{"compound": "Mg2CdZn3Te6", "space_group": "No. 156", "system": "biaxially strained by +0.8% in the (0001) plane", "method": "PET-OMat-S (machine-learned potential)", "mean atomic volume [Å3/atom]": 33}
{"compound": "CsRb2AsF6", "space_group": "No. 146", "method": "r2SCAN", "mean atomic volume [Å3/atom]": 21}
{"compound": "NbRuSi", "space_group": "P4/nmm", "method": "LDA", "mean atomic volume [Å3/atom]": 15}
{"compound": "Ga2Al3P2Bi3", "space_group": "No. 160", "method": "PBEsol", "mean atomic volume [Å3/atom]": 27}
{"compound": "Mg2SeTe", "space_group": "P4/mmm", "method": "r2SCAN", "mean atomic volume [Å3/atom]": 23}
{"compound": "MgCN2", "space_group": "R-3m", "method": "optB86b-vdW", "mean atomic volume [Å3/atom]": 11}
{"compound": "RbAu", "space_group": "P-6m2", "method": "PET-OMat-S+D3(BJ) (machine-learned potential)", "mean atomic volume [Å3/atom]": 41, "expt.": "RbAu (Pm-3m): volume 34.41 Å³/atom (293 K, diffraction)"}
{"compound": "Ga4GeAs2Se", "space_group": "I-42m", "method": "PBEsol0", "mean atomic volume [Å3/atom]": 23}
{"compound": "rutile MoO2", "space_group": "P42/mnm", "method": "SCAN+rVV10", "mean atomic volume [Å3/atom]": 11, "expt.": "volume 11.02 Å³/atom (diffraction)"}
{"compound": "Al2In2P3Sb", "space_group": "No. 25", "method": "HISS+SOC", "mean atomic volume [Å3/atom]": 25}
{"compound": "Ba2RuN2", "space_group": "I4/mmm", "method": "r2SCAN", "mean atomic volume [Å3/atom]": 23}
{"compound": "ZnAt2", "space_group": "No. 15", "method": "optPBE-vdW", "mean atomic volume [Å3/atom]": 44}
{"compound": "kesterite Ag2ZnSnTe4", "system": "biaxially strained by +2.25% in the (001) plane", "method": "HSEsol", "mean atomic volume [Å3/atom]": 32}
{"compound": "YInAl2N4", "space_group": "No. 82", "method": "HSE06", "mean atomic volume [Å3/atom]": 13}
{"compound": "NaIrSe2", "space_group": "R3m", "method": "PBEsol", "mean atomic volume [Å3/atom]": 21}
{"compound": "Pt3TeS2Se3", "space_group": "No. 8", "method": "rVV10", "mean atomic volume [Å3/atom]": 22}
{"compound": "CoAl4", "space_group": "No. 87", "method": "PBEsol", "mean atomic volume [Å3/atom]": 14}
{"compound": "NbAu5", "space_group": "No. 65", "system": "-2.4% [001] uniaxial strain", "method": "MACE-MPA-0 (machine-learned potential)", "remark": "doubtful: it relaxed to a cell whose proportions differ from the given one's by over 8%", "mean atomic volume [Å3/atom]": 18}
{"compound": "CdZnTe2", "space_group": "No. 115", "method": "PBEsol+D3(BJ)", "mean atomic volume [Å3/atom]": 30}
{"compound": "Cs3K3TeS2Se3", "space_group": "No. 146", "method": "PBEsol", "mean atomic volume [Å3/atom]": 38}
{"compound": "Sn3Ge", "space_group": "Fm-3m", "method": "r2SCAN", "mean atomic volume [Å3/atom]": 25}
{"compound": "Ca2PN3", "space_group": "No. 36", "method": "r2SCAN", "mean atomic volume [Å3/atom]": 14}
{"compound": "anti-ThCr2Si2-type Gd2BiO2", "system": "-0.5% [001] uniaxial strain", "method": "BEEF-vdW", "mean atomic volume [Å3/atom]": 22}
{"compound": "Ni2Sn", "space_group": "No. 227", "method": "BEEF-vdW", "mean atomic volume [Å3/atom]": 15}
{"compound": "Cd4Se3O", "space_group": "Cm", "method": "PBEsol", "mean atomic volume [Å3/atom]": 25}
{"compound": "Pt2SiGe3", "space_group": "No. 156", "method": "HSE03", "mean atomic volume [Å3/atom]": 21}
{"compound": "Mg2ZnBN3", "space_group": "No. 194", "method": "LDA", "mean atomic volume [Å3/atom]": 12}
{"compound": "CuIn3Sb2Te2", "space_group": "No. 115", "system": "-1% [100] uniaxial strain", "method": "PBEsol", "mean atomic volume [Å3/atom]": 32}
{"compound": "RuRh2Al4", "space_group": "No. 65", "method": "PET-OMat-S (machine-learned potential)", "mean atomic volume [Å3/atom]": 15}
{"compound": "TaWRu", "space_group": "No. 38", "method": "PBEsol", "mean atomic volume [Å3/atom]": 16}
{"compound": "NaAcSbH", "space_group": "P-6m2", "system": "+2% uniaxial strain along [0001]", "method": "rVV10", "mean atomic volume [Å3/atom]": 24}
{"compound": "HgMg3Se3Te", "space_group": "No. 156", "system": "biaxially strained by +2.4% in the (11-20) plane", "method": "PBEsol+D3", "mean atomic volume [Å3/atom]": 28}